| Formula | Symmetry | experiment | Functional | Remark | Calculated energy band gap [eV] |
|---|---|---|---|---|---|
| triclinic Bi2CaO4 | P-1 | - | HSE06 | - | 3.93 |
| tetragonal Bi2CaH2Mn2Sr | P4mm | - | HSE06 | - | 0.60 |
| m-O2Zr | - | band gap = 5.5 eV | HSE06 | - | 5.21 |
| tetragonal O2Sm2Te | I4/mmm | - | r²SCAN+rVV10 | 4f levels left out | 1.81 |
| monoclinic CdPdPt4Ra4 | C2/m | - | PBEsol | - | 0.00 |
| monoclinic CsSiTe4TlZn | C2/c | - | HSE06 | - | 1.97 |
| NiAs-type MnSe | - | MnSe (NaCl type, Fm-3m): band gap = 2.5 eV | r²SCAN | - | 1.14 |
| monoclinic F16K7NaNb8O16 | Pm | - | r²SCANh | - | 3.82 |
| orthorhombic AsBa2MgP | Cmc21 | - | HSE06 | - | 1.59 |
| trigonal Ge4HgTe5 | P3m1 | - | DD-RSH-CAM with spin-orbit coupling | - | 0.62 |
| rhombohedral BaTiO3 | R3m | BaTiO3 (perovskite, P4mm): band gap = 3.3 eV (approximate) | DD-RSH-CAM with spin-orbit coupling | - | 4.96 |
| triclinic RbSbTe4 | P-1 | - | HSE06 | - | 0.69 |